Simulation summary

monoclinic MoSSe (space group Cm, No. 8), $\mathrm{Br_{S}}$ center (site 1 of 4), x_Br = 12.5% / PBE+D3(BJ) / calculated maximum gap around the Fermi energy 0.333 eV / calculated energy gap between occupied and unoccupied states 0.000 eV; vs experimental value: MoSSe (P3m1): optical gap 1.68 eV (film, 1 layer, photoluminescence)
CrSi2 (space group I4/mmm), neutral H interstitial, 27-atom cell, Cr-rich / PBE / formation energy E$_{f}$ 1.34 eV